{"formula": "InScO3", "sg": "R3c, rhombohedral", "xc": "MACE-MPA-0 (machine-learned potential)", "volume [Å³ per atom]": 12.6}
{"formula": "In3Al2As2Sb3", "sg": "Imm2, orthorhombic", "case": "shear strain of +1.5% between the [010] and [100] directions", "xc": "DFT (PBE)", "theoretical band gap [eV]": 0.00}
{"formula": "BaSrZrTiO6", "sg": "Pmm2, orthorhombic", "xc": "vdW-DF-C09", "remark": "doubtful", "hole mass (harmonic mean over directions) [m_e]": 1.228}
{"formula": "PdNiGe2", "sg": "Pmn21, orthorhombic", "case": "-0.8% isotropic strain within the (010) plane", "xc": "MACE-MPA-0 (machine-learned potential)", "volume [Å³ per atom]": 15.0}
{"formula": "NaTi2O3", "sg": "P-3m1, trigonal", "case": "uniaxial strain ∥ [11-20]: -2.4%", "xc": "MACE-MPA-0 (machine-learned potential)", "energy relative to the unstrained cell [meV/atom]": 2.517, "uniaxial stress, positive in tension [GPa]": -3.150}
{"formula": "TiMoCoAl", "sg": "Pmmm, orthorhombic", "case": "+3% isotropic strain within the (010) plane", "xc": "DFT (PBE)", "lowest optical phonon at the zone centre (negative if imaginary) [cm⁻¹]": 112.0}
{"formula": "ScGa2AlO6", "sg": "Cm, monoclinic", "xc": "DFT (PBE)", "theoretical smallest direct gap [eV]": 3.103}
{"formula": "L21 TiFe2Sn", "case": "-0.8% isotropic strain within the (001) plane", "xc": "PET-OMat-S (machine-learned potential)", "volume [Å³ per atom]": 13.7, "observed": "unstrained TiFe2Sn (Fm-3m): volume = 14.01 Å³/atom (diffraction)"}
{"formula": "Y2GeSiO7", "sg": "Cm, monoclinic", "xc": "SevenNet-0+D3(BJ) (machine-learned potential)", "remark": "without LO-TO splitting", "highest zone-center phonon [cm⁻¹]": 996}
{"formula": "In2YAlN4", "sg": "Ama2", "xc": "PET-OMat-S+D3(BJ) (machine-learned potential)", "transverse speed of sound in a polycrystal [km/s]": 2.967, "elastic Debye temperature [K]": 404.1}
{"formula": "Pb3S2Se", "sg": "P-3m1", "case": "-1% biaxial strain in the (0001) plane", "xc": "PET-OMat-S (machine-learned potential)", "volume [Å³ per atom]": 27.8}
{"formula": "ScNbP2Cl2", "sg": "Pm", "xc": "PBE+D3(BJ)", "remark": "without LO-TO splitting", "highest zone-center phonon [cm⁻¹]": 402}
{"formula": "Ba2ZrPbO6", "sg": "P4/mmm, tetragonal", "case": "(001) in-plane biaxial strain of +3%, no out-of-plane cell relaxation", "xc": "DFT (PBE)", "mean in-plane stress, positive in tension [GPa]": 7.651}
{"formula": "SnGeSiN4", "sg": "P21/m", "xc": "MACE-MPA-0+D3(BJ) (machine-learned potential)", "volume [Å³ per atom]": 13.1}
{"formula": "Rb2CoC2O6", "sg": "Fdd2, orthorhombic", "xc": "PBE+U", "largest spin moment on one atom [μB]": 2.700}
{"formula": "Li3SbTe4", "sg": "Pm-3m, cubic", "xc": "revPBE", "remark": "doubtful", "density of states within about 0.2 eV of the Fermi level [states/eV per atom]": 0.581}
{"formula": "Ga3AlO6", "sg": "R3, rhombohedral", "xc": "DFT (PBE)", "theoretical band gap [eV]": 3.00, "observed": "Al0.5Ga1.5O3 (alloy, monoclinic beta, C2/m): band gap = 5.15 eV (film, XPS energy loss onset)"}
{"formula": "PtSn4", "sg": "Ccce, orthorhombic", "xc": "r2SCAN meta-GGA", "remark": "doubtful: the k-mesh, or the interpolation on it, may be too coarse", "lattice constant a [Å]": 6.461, "lattice constant c [Å]": 6.459, "observed": "a = 6.421, b = 11.359, c = 6.377 Å (orthorhombic PtSn4 type, single crystal, 300 K, Ccca setting, single-crystal X-ray diffraction, on the paper's own axes)"}
{"formula": "BN", "sg": "P-6m2", "case": "-0.5% uniaxial strain along [11-20]", "xc": "rev-vdW-DF2", "lattice constant c [Å]": 6.476, "density [g/cm³]": 2.341, "mean distance to the nearest neighbour [Å]": 1.445, "shortest distance from N to its first shell of neighbours [Å]": 1.445, "longest distance from N to its first shell of neighbours [Å]": 1.449, "mean transverse strain [%]": 0.044, "observed": "unstrained BN (phase not stated): density = 2.18 g/cm³ (polycrystal, pyrolytic BN, zero porosity); unstrained BN (α-BN, graphite type, P-6m2): a = 2.504, c = 6.674 Å"}
{"formula": "Ga5PAs2Sb2", "sg": "R3m, rhombohedral", "xc": "DFT (PBEsol)", "remark": "doubtful: it includes the strain energy of another functional's geometry", "formation energy [eV per atom]": -0.20}
{"formula": "GeBi2Te4", "case": "sheet, +1% uniaxial strain along a shortest lattice vector", "xc": "DFT (PBEsol)", "remark": "doubtful", "electron affinity [eV]": 4.43}
{"formula": "CsYCdN2", "sg": "P-4m2, tetragonal", "xc": "PET-MAD-S 1.6 (machine-learned potential)", "bulk modulus [GPa]": 41}
{"formula": "CdZnSSe", "sg": "R3m", "xc": "PET-MAD-S 1.6 (machine-learned potential)", "formation energy [eV per atom]": -0.86}
{"formula": "Te", "sg": "Pm-3m, cubic", "xc": "DFT-LDA", "density of states within about 0.2 eV of the Fermi level [states/eV per atom]": 0.577, "mean Fermi velocity [10⁵ m/s]": 15.49}